hexagonal AlWNbC [P6_3mc, #186] / GGA-PBEsol / phonon-limited resistivity at 300 K 16.8 μΩ cm
Ti2CGe MAX phase / GGA-PBEsol / phonon-limited resistivity at 300 K 16.1 μΩ cm; vs observed: resistivity = 30 μΩ cm (211 MAX phase, 300 K)
tetragonal NbSiAs [P4/nmm, #129] / GGA-PBEsol (remark: doubtful) / phonon-limited resistivity at 300 K 39.7 μΩ cm; vs observed: resistivity = 410 μΩ cm (300 K)
LaCu2 [P6/mmm] / r²SCAN / phonon-limited resistivity at 300 K 19.5 μΩ cm
titanium tin carbide MAX phase / GGA-PBEsol / phonon-limited resistivity at 300 K 13.4 μΩ cm
TaZrC2 [P-4m2] / r²SCAN / phonon-limited resistivity at 300 K 17.8 μΩ cm
α-scandium / r²SCAN / phonon-limited resistivity at 300 K 57.0 μΩ cm; vs observed: resistivity = 61 μΩ cm (hcp)
hexagonal Nb3VN4 [P-6m2, #187], in the unit cell of VW3N4 / GGA-PBEsol (remark: doubtful) / phonon-limited resistivity at 300 K 27.7 μΩ cm
alpha-titanium, (0001) in-plane biaxial strain of -3.6%, no out-of-plane cell relaxation / GGA-PBEsol / phonon-limited resistivity at 300 K 42.5 μΩ cm; vs observed: unstrained Ti (P63/mmc): resistivity = 42 μΩ cm (bulk)
tetragonal Ga3RhLa [I4mm, #107] / GGA-PBEsol / phonon-limited resistivity at 300 K 34.0 μΩ cm
ZrMoC [I41md] / GGA-PBEsol / phonon-limited resistivity at 300 K 86.9 μΩ cm
bcc potassium metal / GGA-PBEsol / phonon-limited resistivity at 300 K 5.9 μΩ cm; vs observed: resistivity = 7 μΩ cm (bcc)